{"compound": "HfBa₂STe₂Se", "space_group": "Immm", "method": "GGA-PBEsol", "atomic volume [Å³/atom]": 31.5}
{"compound": "CdPb₂S₂Se", "space_group": "Imm2", "system": "+1.5% shear strain between [001] and [100]", "method": "GLLB-SC", "electron band mass [m0]": 0.20}
{"compound": "TiZr₄C₄", "space_group": "I4/m", "method": "GGA-PBEsol", "elastic stiffness c33 [GPa]": 449.9, "elastic stiffness c44 [GPa]": 119.1, "isotropic Poisson ratio (VRH)": 0.209, "aggregate compressional wave velocity VP [km/s]": 7.766, "aggregate shear-wave velocity VS [km/s]": 4.710, "Debye temperature derived from elastic moduli [K]": 649.1}
{"compound": "GdCsSeS", "space_group": "P2/m", "method": "LDA+U+SOC", "total magnetic moment per atom [μB per atom]": 1.74}
{"compound": "Bi₅InEu₂", "space_group": "I4/mmm", "method": "HSE", "remark": "not the ground state", "calculated band gap [eV]": 0.00}
{"compound": "Al₂Pd₅Mg", "space_group": "I4/mmm", "method": "r²SCAN", "density ρ [g cm⁻³]": 8.613, "mean nearest-neighbour (NN) spacing [Å]": 2.626, "unit-cell edge length a [Å]": 4.086, "c-axis length [Å]": 14.09, "mean distance between the aluminum site and the 12 closest atoms [Å]": 2.676}
{"compound": "Al₅NbTi₆", "space_group": "Cmmm", "system": "+1.6% biaxial strain in the (010) plane", "method": "PET-OMAD-S (machine-learned potential)", "strain energy per atom [meV/atom]": 5.642, "average of the two in-plane principal stresses (tension taken as positive) [GPa]": 3.399}
{"compound": "HfMo2Se8", "space_group": "P-3m1", "method": "rVV10", "atomic volume [Å³/atom]": 29.0}
{"compound": "PbIn₂HgI₃Cl", "space_group": "P1̄", "system": "P1 order with 47% unlike pairs", "method": "MACE-MPA-0 (machine-learned potential)", "incompressibility [GPa]": 9}
{"compound": "ULi₃O₄", "space_group": "I4/mmm", "method": "TM", "maximum spin magnetic moment on a single atom [Bohr magnetons]": 1.061}
{"compound": "InSiTe₃", "space_group": "P3̄1m", "system": "+0.5% biaxial strain in the (0001) plane", "method": "HSE06+D3", "unit-cell edge length a [Å]": 7.085, "c-axis length [Å]": 7.277, "density ρ [g cm⁻³]": 5.520, "mean nearest-neighbour (NN) spacing [Å]": 2.565, "shortest center-to-vertex distance in the Te coordination polyhedron [Å]": 2.505, "first-shell Te bond distance (max.) [Å]": 2.505}
{"compound": "rhombohedral S", "space_group": "R-3", "system": "+2.25% biaxial strain in the (0001) plane", "method": "PBEsol+D3", "electron band mass [m0]": 1.33}
{"compound": "Al₅NAs₂Sb₂", "space_group": "R3m", "method": "HSE", "atomic volume [Å³/atom]": 22.7}
{"compound": "Ni₂Sn₃", "space_group": "P3̄m1", "method": "GGA-PBEsol", "E_f [eV atom⁻¹]": -0.12}
{"compound": "Cs₂MgSiTeSe₃", "space_group": "Cm", "method": "r2SCANh", "calculated band gap [eV]": 3.21}
{"compound": "Al₂SSe₂", "space_group": "I4₁md", "method": "r²SCAN", "electron band mass [m0]": 0.41}
{"compound": "delafossite CuScO₂", "space_group": "R3̄m", "system": "+1.5% biaxial strain in the (0001) plane", "method": "TPSS", "atomic volume [Å³/atom]": 13.3, "experimental value": "unstrained CuScO2 (R-3m): volume = 12.75 Å³/atom (diffraction)"}
{"compound": "SnIrHfLi", "space_group": "F4̄3m", "method": "DD-PBE0", "calculated lowest direct band-gap energy E_dir [eV]": 2.588}
{"compound": "NaGaAsH", "space_group": "P63mc", "method": "r²SCAN", "electron band mass [m0]": 0.11}
{"compound": "BaCrO4", "space_group": "I41/a", "system": "-1% uniaxial strain along [100]", "method": "TM", "electron band mass [m0]": 3.16}
{"compound": "IrKS₂", "space_group": "P6₃/mmc", "method": "HSE", "calculated lowest direct band-gap energy E_dir [eV]": 2.402, "hole effective mass (harmonic mean over directions) [m0]": 0.939, "Voigt–Reuss–Hill shear modulus [GPa]": 42.45, "polycrystalline Young's modulus (Hill) [GPa]": 107.7, "elastic stiffness c11 [GPa]": 180.1, "elastic stiffness c12 [GPa]": 62.98}
{"compound": "Li3MoO3H3", "space_group": "R3", "method": "MACE-MPA-0 (machine-learned potential)", "remark": "doubtful: it relaxed to a cell whose proportions differ from the given one's by over 8%", "atomic volume [Å³/atom]": 11.2}
{"compound": "BiCl5", "space_group": "P63/mmc", "method": "MACE-MPA-0+D3(BJ) (machine-learned potential)", "atomic volume [Å³/atom]": 31.0}
{"compound": "WNb₂TaC₄", "space_group": "R3̄m", "system": "R-3m order with 20% unlike pairs", "method": "HSE", "remark": "doubtful: it includes the strain energy of another functional's geometry", "E_f [eV atom⁻¹]": -0.47}